Cu3WO6 (Pa-3): theory against experiment

Density
- calculated, r2SCAN+U: 6.64 g/cm³
- calculated, r²SCAN: 6.69 g/cm³
- calculated, HSE: 6.6 g/cm³
- lab: 6620 kg/m³, or 6.62 g/cm³

Volume
- calculated, r²SCAN: 11.68 Å³/atom
- calculated, HSE: 11.84 Å³/atom
- calculated, r2SCAN+U: 11.76 Å³/atom
- lab: 11.75 Å³/atom (diffraction)